* N₈Sc₇Y [R3̄m, No. 166]: PBEsol calculated E_gap 0.0 eV
* GeInP [P6₃mc, No. 186]: r²SCAN+D3(BJ) calculated E_gap 0.0 eV
* AgI₆Na [P1̄, No. 2]: HSE06 calculated E_gap 0.9 eV
* AsTeU [P4/nmm, No. 129], +3% biaxial strain in the (001) plane: HSE06 calculated E_gap 0.0 eV [measured: unstrained AsTeU (UGeTe type, I4/mmm): band gap 0 eV (metallic, no gap)]
* Ga₄O₇Sn [Pc, No. 7]: HSE06 calculated E_gap 3.4 eV
* STeW [Cm, No. 8]: rev-vdW-DF2 calculated E_gap 0.5 eV
* BrHILa [P3̄m1, No. 164], on the lattice of YHBrI: GW (G0W0@HSE06) calculated E_gap 4.7 eV
* C₂₆H₁₂F₂N₂O₄ [P2₁/c, No. 14], at 2 GPa: HISS calculated E_gap 2.5 eV
* ferroelectric LiTaO3 [R3c], +2% uniaxial strain along [1-100]: TASK calculated E_gap 4.8 eV [measured: unstrained LiTaO3 (R3c): band gap 4.7 eV]
* LiAgB2S4 [I-4], +2.25% shear strain between [110] and [001]: BLYP calculated E_gap 2.2 eV
* CoFeMn₂ [Amm2, No. 38], -1% biaxial strain in the (001) plane: BEEF-vdW calculated E_gap 0.0 eV
* CdCuAs [I41md], on the lattice of CaCuAs: HSE06 calculated E_gap 0.0 eV
* MoS₂Te₂Ti [P6̄m2, No. 187], on the lattice of ZrMoS2Te2: rev-vdW-DF2 calculated E_gap 0.0 eV
* γ′-AlCo₃, +1.5% biaxial strain in the (001) plane: SCAN calculated E_gap 0.0 eV
* Pd₃Pt₂Si₄ [P3m1, No. 156]: HSE06 calculated E_gap 0.0 eV
* Ba₂BiNbO₆ [C2/m, No. 12]: DD-RSH-CAM calculated E_gap 3.7 eV [measured: Ba2BiNbO6 (double perovskite, R-3): band gap 2.8 eV (film, 300 K, UV-vis-NIR absorption)]
* β-HgS [F-43m], +1.5% biaxial strain in the (001) plane: LDA calculated E_gap 0.0 eV [measured: HgS (F-43m): optical gap 0.54 eV (film, absorption edge from transmission and reflection)]
* O₈PbSe₂Tl₂ [R3̄m, No. 166]: r2SCAN calculated E_gap 4.0 eV
* MgSiB4 [P6/mmm]: HSE06 calculated E_gap 0.0 eV
* BaCl₆Co₂ [P3̄1m, No. 162]: PBEsol calculated E_gap 0.0 eV
* As₂NbSn₂Ti [P4mm, No. 99]: TM (remark: doubtful: the cell isn't fully relaxed) calculated E_gap 0.0 eV
* cesium hexachlororhenate [Fm3̄m, No. 225]: LDA calculated E_gap 0.7 eV
* Hf₅MoNi₄ [P4/mmm, No. 123]: HSE06 calculated E_gap 0.0 eV
* CH₆N₄O₄ [P2₁/c, No. 14], at 2 GPa: DD-r²SCANH (remark: doubtful: the step to a band edge, which was taken from another method's bands, may not hold here) calculated E_gap 5.1 eV